Simulation summary

1. inverse spinel MgAl2O4 [P4122]: r²SCAN cell volume per atom 9.3 A^3/atom; vs expt.: MgAl2O4 (Fd-3m): volume = 9.45 Å³/atom (diffraction)
2. tetragonal Lu2HfZrAuTl3 [P4mm]: r²SCAN cell volume per atom 22.8 A^3/atom
3. ZrNiBeB [Cmcm]: r²SCAN cell volume per atom 11.4 A^3/atom
4. tetragonal ReAlSi [P4/nmm]: r²SCAN cell volume per atom 13.5 A^3/atom
5. tetragonal ordered PtSe0.25S0.75 [P-4m2]: r²SCAN cell volume per atom 19.4 A^3/atom
6. orthorhombic Cs2Hg3Se4 [Ibam]: r²SCAN+rVV10 cell volume per atom 32.1 A^3/atom
7. Ta3Co20B6 [Fm-3m]: r²SCAN cell volume per atom 10.0 A^3/atom
8. tetragonal ordered LuI0.5Br2.5 [P4322]: r²SCAN cell volume per atom 48.3 A^3/atom
9. rhombohedral BaTiO3: r²SCAN+rVV10 cell volume per atom 12.8 A^3/atom; vs expt.: volume = 12.83 Å³/atom (diffraction)
10. ilmenite AgSbO3 [R-3]: r²SCAN cell volume per atom 13.8 A^3/atom; vs expt.: AgSbO3 (Fd-3m): volume = 13.44 Å³/atom (298 K, diffraction)
11. monoclinic Rb2ZnBr4 [P21/m]: r²SCAN+rVV10 cell volume per atom 34.1 A^3/atom; vs expt.: Rb2ZnBr4 (Pna21): volume = 35.64 Å³/atom (diffraction)
12. tetragonal RbZnIn2P3 [P42/mmc]: r²SCAN cell volume per atom 26.1 A^3/atom
13. CsGe8H [P2/m]: r²SCAN cell volume per atom 23.8 A^3/atom
14. Ti5O8 [Cm]: r²SCAN cell volume per atom 10.6 A^3/atom
15. tetragonal Ta2Se [P4/mmm]: r²SCAN cell volume per atom 19.7 A^3/atom; vs expt.: Ta2Se (P4/nmm): volume = 18.67 Å³/atom (diffraction)
16. orthorhombic-I SnO2: r²SCAN cell volume per atom 11.5 A^3/atom; vs expt.: SnO2 (P42/mnm): volume = 11.92 Å³/atom (diffraction)
17. rhombohedral GaP [R3m]: r²SCAN cell volume per atom 20.2 A^3/atom; vs expt.: GaP (F-43m): volume = 20.24 Å³/atom (diffraction)
18. hexagonal Be3Nb2N4 [P-6m2]: r²SCAN cell volume per atom 8.6 A^3/atom
19. monoclinic La2Lu(BO3)3 [P21/c]: r²SCAN cell volume per atom 11.9 A^3/atom
20. AgAlGeSe4 [I-4]: r²SCAN+rVV10 cell volume per atom 24.8 A^3/atom
21. NbS [P-6m2]: r²SCAN cell volume per atom 15.6 A^3/atom; vs expt.: volume = 15.55 Å³/atom (diffraction)
22. CsTlTi4V6O24 [P21]: r²SCAN+U cell volume per atom 15.5 A^3/atom
23. orthorhombic K4Pd [Cmcm]: r²SCAN+rVV10 cell volume per atom 55.8 A^3/atom
24. rhombohedral Li3BO [R-3m]: r²SCAN cell volume per atom 8.2 A^3/atom
25. monoclinic Cd2Te3I2Br2 [P21/m]: r²SCAN+D4 cell volume per atom 34.2 A^3/atom
26. cubic Ti6CoIr [Pm-3]: r²SCAN cell volume per atom 15.3 A^3/atom
27. tetragonal CaBi2O6 [P42/mnm]: r²SCAN cell volume per atom 14.1 A^3/atom
28. rhombohedral Na9CoGe6O18 [R3], NM calculation: r²SCAN+rVV10 cell volume per atom 12.2 A^3/atom
29. tetragonal HgF2 [P42/mnm]: r²SCAN cell volume per atom 16.7 A^3/atom; vs expt.: HgF2 (Fm-3m): volume = 14.17 Å³/atom (diffraction)
30. monoclinic Sc3Ge2SbTe8 [C2/m]: r²SCAN cell volume per atom 30.3 A^3/atom
31. beta-AuSe: optB86b-vdW cell volume per atom 23.2 A^3/atom; vs expt.: volume = 23.02 Å³/atom (diffraction)
32. trigonal MgGeTeO6 [P312]: r²SCAN cell volume per atom 10.0 A^3/atom